First-principles data

| formula | symmetry | case | lab value | theory | remark | result |
|---|---|---|---|---|---|---|
| monoclinic MgZrO3 | Cm | biaxial ε_∥ = -3.6%, (001) plane | - | r²SCAN | - | hole mass (harmonic mean over directions) 1.588 m_e; mean in-plane stress, positive in tension -11.12 GPa |
| CuPt-ordered In0.5Ga0.5Sb | - | biaxial ε_∥ = -2%, (0001) plane | - | PET-OMat-S (machine-learned potential) | - | energy relative to the unstrained cell 7.198 meV/atom; mean in-plane stress, positive in tension -1.775 GPa |
| orthorhombic MgZn2O3 | Imm2 | shear strain of +1.8% between the [001] and [100] directions | MgZn2O3 (alloy, P63mc): band gap 3.99 eV (film, optical transmission) | PBEsol | - | computed smallest direct gap 1.527 eV |
| monoclinic ordered Si0.5Ge0.5 | Cm | - | - | PBEsol | - | computed smallest direct gap 0.617 eV |
| hexagonal ordered Si0.5Sn0.5 | P6_3mc | - | - | WC | - | energy relative to the P3m1 structure 31.76 meV/atom |
| monoclinic BiGaSe2Te | Cm | - | - | r²SCAN | doubtful: it includes the strain energy of another functional's geometry | formation energy -0.43 eV/atom |
| B19 TiPd | Pmma | - | - | PBE | - | density of states within about 0.2 eV of the Fermi level 1.222 states/eV per atom; mean Fermi velocity 2.817 10⁵ m/s; energy relative to the CsCl type structure -79.19 meV/atom |
| Dy9Cr4B | P63/mmc | - | - | PBE | - | volume 23.4 Å³/atom |